Q: What does DFT-PBEsol give for AlAuTi (P$\bar{6}$2m) (remark: without LO-TO splitting)?
A: The highest phonon wavenumber at q = 0 (without LO–TO splitting) is 317 cm-1.

Q: What does MACE-MPA-0 (machine-learned potential) give for OsSi2 (Fm-3m) (on the lattice of FeSi2) (remark: without LO-TO splitting)?
A: The highest phonon wavenumber at q = 0 (without LO–TO splitting) is 421 cm-1.

Task: estimate the DFT-PBEsol result for ordered Mg$_{0.25}$Cd$_{0.75}$S (C2/m) (constrained to the MgCd$_{3}$Se$_{4}$ lattice) (remark: without LO-TO splitting).
Answer: highest phonon wavenumber at q = 0 (without LO–TO splitting) 250 cm-1

Q: What does DFT (r2SCAN) give for Zn$_{3}$Zr$_{2}$Si (Pmm2) (constrained to the Zr$_{2}$Zn$_{3}$Ga lattice) (remark: without LO-TO splitting)?
A: The highest phonon wavenumber at q = 0 (without LO–TO splitting) is 325 cm-1.

Q: What does PET-OMat-S (machine-learned potential) give for Mn$_{2}$Zr (I4/mmm) (constrained to the VMn$_{2}$ lattice) (remark: without LO-TO splitting)?
A: The highest phonon wavenumber at q = 0 (without LO–TO splitting) is 349 cm-1.

Q: What does DFT (r2SCAN) give for Ni2Ge (P63/mmc) (-1% biaxial strain in the (11-20) plane) (remark: without LO-TO splitting)?
A: The highest phonon wavenumber at q = 0 (without LO–TO splitting) is 301 cm-1.

Q: What does SevenNet-0+D3(BJ) (machine-learned potential) give for TaAlPb$_{2}$O$_{6}$ (Fm$\bar{3}$m) (remark: without LO-TO splitting)?
A: The highest phonon wavenumber at q = 0 (without LO–TO splitting) is 837 cm-1.

Q: What does MACE-MPA-0 (machine-learned potential) give for BAl$_{3}$N$_{2}$As$_{2}$ (Cm) (remark: without LO-TO splitting)?
A: The highest phonon wavenumber at q = 0 (without LO–TO splitting) is 625 cm-1.

Q: What does optB88-vdW give for RhTi$_{2}$ (I4/mmm) (remark: without LO-TO splitting)?
A: The highest phonon wavenumber at q = 0 (without LO–TO splitting) is 335 cm-1.

Q: What does DFT (r2SCAN) give for Nb$_{2}$HfC$_{3}$ (P$\bar{3}$m1) (remark: without LO-TO splitting)?
A: The highest phonon wavenumber at q = 0 (without LO–TO splitting) is 677 cm-1.

Task: estimate the EAM (force field) result for AlZr$_{2}$ (I4/mcm) (ε = +4.5% along [100], all other strain components zero) (remark: without LO-TO splitting).
Answer: highest phonon wavenumber at q = 0 (without LO–TO splitting) 352 cm-1

Q: What does DFT-PBEsol give for KMgBi (P4/nmm) (at 8 GPa) (remark: without LO-TO splitting)?
A: The highest phonon wavenumber at q = 0 (without LO–TO splitting) is 297 cm-1.

Task: estimate the EAM (force field) result for AlNi$_{2}$Ta (Fm$\bar{3}$m) (remark: without LO-TO splitting).
Answer: highest phonon wavenumber at q = 0 (without LO–TO splitting) 274 cm-1

Task: estimate the DFT-PBEsol result for In$_{3}$Zn$_{3}$Pt$_{2}$PdZr$_{3}$ (Imm2) (remark: without LO-TO splitting).
Answer: highest phonon wavenumber at q = 0 (without LO–TO splitting) 206 cm-1

Task: estimate the DFT-PBEsol result for OsMn$_{5}$ (Cmmm) (remark: doubtful; without LO-TO splitting).
Answer: highest phonon wavenumber at q = 0 (without LO–TO splitting) 268 cm-1

Task: estimate the HISS result for chalcopyrite copper aluminum disulfide (-3% (110) biaxial strain) (remark: without LO-TO splitting).
Answer: highest phonon wavenumber at q = 0 (without LO–TO splitting) 477 cm-1
In experiments on unstrained CuAlS2 (I-42d), the highest zone-centre phonon is 446 cm⁻¹ (single crystal, 300 K, Raman scattering).

Q: What does BEEF-vdW give for Cu2CdSnTe4 (I-42m) (remark: without LO-TO splitting)?
A: The highest phonon wavenumber at q = 0 (without LO–TO splitting) is 172 cm-1.
Experiment gives it a highest zone-centre phonon of 196 cm⁻¹ (powder, Raman).

Q: What does hybrid DFT (HSE06) give for CuPdLa$_{2}$ (P4/mmm) (remark: without LO-TO splitting)?
A: The highest phonon wavenumber at q = 0 (without LO–TO splitting) is 117 cm-1.

Q: What does hybrid DFT (HSE06) give for rutile molybdenum dioxide (remark: without LO-TO splitting)?
A: The highest phonon wavenumber at q = 0 (without LO–TO splitting) is 588 cm-1.
Experimentally, MoO2 (monoclinic, P21/c) has a highest zone-centre phonon of 740 cm⁻¹ (film, Raman spectroscopy).

Q: What does DFT-PBEsol give for RhSrO$_{6}$I (P312) (remark: without LO-TO splitting)?
A: The highest phonon wavenumber at q = 0 (without LO–TO splitting) is 654 cm-1.

Task: estimate the DFT (r2SCAN) result for Ag$_{3}$CdPt$_{6}$ (Pm) ((010) biaxial strain, ε$_{∥}$ = +2.25%, ε$_{⊥}$ = 0) (remark: without LO-TO splitting).
Answer: highest phonon wavenumber at q = 0 (without LO–TO splitting) 185 cm-1

Q: What does DFT (r2SCAN) give for ZnAgAu$_{2}$ (P4/mmm) (remark: without LO-TO splitting)?
A: The highest phonon wavenumber at q = 0 (without LO–TO splitting) is 168 cm-1.

Q: What does r2SCAN+D3(BJ)-ATM give for HfHgCl$_{6}$ (R$\bar{3}$) (+4.5% uniaxial deformation along [0001]) (remark: without LO-TO splitting)?
A: The highest phonon wavenumber at q = 0 (without LO–TO splitting) is 338 cm-1.

Q: What does PET-OMat-S+D3(BJ) (machine-learned potential) give for AlGaSrTe$_{4}$ (P4/nbm) (remark: without LO-TO splitting)?
A: The highest phonon wavenumber at q = 0 (without LO–TO splitting) is 327 cm-1.

Task: estimate the DFT-PBEsol result for Si4GeSn3 (Pmm2) (remark: without LO-TO splitting).
Answer: highest phonon wavenumber at q = 0 (without LO–TO splitting) 425 cm-1

Task: estimate the DFT (LDA) result for As$_{2}$SSe$_{2}$ (R$\bar{3}$m) (+1.5% (0001) biaxial strain) (remark: without LO-TO splitting).
Answer: highest phonon wavenumber at q = 0 (without LO–TO splitting) 256 cm-1

Task: estimate the hybrid DFT (HSE06) result for BiSrAsO$_{6}$ (P312) (remark: without LO-TO splitting).
Answer: highest phonon wavenumber at q = 0 (without LO–TO splitting) 683 cm-1

Task: estimate the DFT-PBEsol result for AlCoRu (Cmcm) (-0.8% (001) biaxial strain) (remark: without LO-TO splitting).
Answer: highest phonon wavenumber at q = 0 (without LO–TO splitting) 415 cm-1

Task: estimate the DFT-PBEsol result for MnCaF$_{6}$ (R$\bar{3}$) (-3% uniaxial deformation along [0001]) (remark: without LO-TO splitting).
Answer: highest phonon wavenumber at q = 0 (without LO–TO splitting) 631 cm-1

Q: What does BEEF-vdW give for MgNb2B6 (P6/mmm) (remark: without LO-TO splitting)?
A: The highest phonon wavenumber at q = 0 (without LO–TO splitting) is 859 cm-1.

Q: What does DFT-PBEsol give for Al$_{2}$InBN$_{4}$ (P$\bar{4}$2m) (at a pressure of 10 GPa) (remark: without LO-TO splitting)?
A: The highest phonon wavenumber at q = 0 (without LO–TO splitting) is 767 cm-1.

Q: What does hybrid DFT (HSE06) give for Mo$_{5}$Lu (P4/mmm) (-1% uniaxial deformation along [100]) (remark: without LO-TO splitting)?
A: The highest phonon wavenumber at q = 0 (without LO–TO splitting) is 278 cm-1.